First-principles data

1. titanium ruthenium silicide (TiRuSi) (Pnma), (100) facet, 9.0 Å film: MS0 work function 4.72 eV
2. WFePt2 (P4/mmm): GGA-PBEsol volume 14.3 Å³/atom
3. LaPtPdIn (R3m), (11-20) surface, 6.9 Å film: r2SCAN+SOC surface energy 1.11 J/m2
4. NbFeGe (Pnma), (010) surface, 7.6 Å film: r²SCAN net magnetic moment 0.72 μB/atom
5. Ti$_2$CrCN$_2$ (Immm): MS-B86bl (remark: doubtful: it includes the strain energy of another functional's geometry) formation energy -1.04 eV/atom
6. europium chromium oxide (EuCrO$_3$) (Pnma), (001) facet, 8.0 Å film: r²SCAN (remark: not the ground state) spin polarisation near the Fermi level 100 %, largest spin moment on one atom 6.318 μB
7. CoNiAl (I41md): MACE-MPA-0 (machine-learned potential) bulk modulus 155 GPa
8. ordered BiSe$_{0.75}$S$_{1.25}$ (Cm): HSE06+D3 density 6.652 g/cm³, mean distance to the nearest neighbour 2.476 Å, lattice constant a 16.14 Å, lattice constant b 4.070 Å, lattice constant c 11.80 Å, β of the conventional cell 127.4 °
9. ScAgTiS4 (Imma): r2SCAN+D3(BJ)-ATM calculated gap between filled and empty levels 0.055 eV
10. lead oxide (PbO$_2$) (C2/m), (110) facet, 8.8 Å film: GGA-PBEsol surface energy 1.05 J/m2
11. Sn$_4$Ge$_6$S$_2$TeSe$_7$ (Pm): r²SCAN calculated band gap 0.00 eV
12. 2H-barium nickel trioxide, Sb_Ni center, sublattice concentration 1/12: PBEsol+U net spin moment of the cell 0.991 μB, largest spin moment on one atom 0.831 μB
13. TeBr$_4$ (P$\bar{1}$), neutral Te self-interstitial (Te$_\text{i}$), 30-atom cell, Br-rich: PBEsol+D3(BJ) (remark: doubtful: it includes the strain energy of another functional's geometry) formation energy 3.96 eV
14. Cu4TiSiSe2Te4 (Cm): GGA-PBEsol calculated band gap 0.00 eV
15. 2H-AgNiO2 (P63/mmc): GGA-PBEsol density of states within about 0.4 eV of the Fermi level 0.532 states/eV per atom, spin polarisation near the Fermi level 53.15 %, largest spin moment on one atom 0.609 μB; vs observed: AgNiO2 (2H delafossite, charge-ordered tripled cell, P6322): ordered moment 1.552 μB (for Ni, 4 K, neutron powder diffraction)
16. Co3CuN (Pm-3m): r2SCAN+rVV10 density of states within about 0.4 eV of the Fermi level 0.541 states/eV per atom, spin polarisation near the Fermi level -68.04 %, largest spin moment on one atom 1.630 μB
17. ordered Cd$_{0.8}$Zn$_{0.2}$S (R3m): r2SCAN+D4+SOC (remark: doubtful: it includes the strain energy of another functional's geometry) formation energy -0.87 eV/atom
18. Hf$_4$Nb$_2$C$_3$N$_3$ (P2/m), neutral Hf monovacancy (V$_\text{Hf}$) (site 2 of 2), 24-atom cell, from the pure elements: MACE-MPA-0 (machine-learned potential) formation energy 4.77 eV
19. Nb-Ir-Cu compound NbIr$_2$Cu (I4/mmm): r²SCAN elastic constant C33 367.4 GPa, elastic constant C44 142.9 GPa, Poisson's ratio (Hill average) 0.323
20. Ta$_3$MoAs$_3$P (Cm), (010) facet, 6.7 Å film: GGA-PBEsol surface energy 2.51 J/m2
21. Ti-In compound Ti$_2$In$_5$ (P4/mbm), Tl at the In position (Tl$_\text{In}$) (site 1 of 2), 1 in 20: HSE density of states within about 0.4 eV of the Fermi level 0.493 states/eV per atom
22. Hf-Cu compound Hf$_3$Cu (P4/mmm), Ti at the Hf position (Ti$_\text{Hf}$) (13-fold site), 1 in 24: r2SCAN+rVV10 density of states within about 0.4 eV of the Fermi level 0.875 states/eV per atom
23. Mg3Y3CuSi2 (P-62m), (10-10) surface, 12.4 Å film: GGA-PBEsol calculated band gap 0.00 eV
24. Sc$_3$CAs (Cmcm), (100) facet, 5.3 Å film: HSE (remark: doubtful: it includes the strain energy of another functional's geometry) surface energy 1.79 J/m2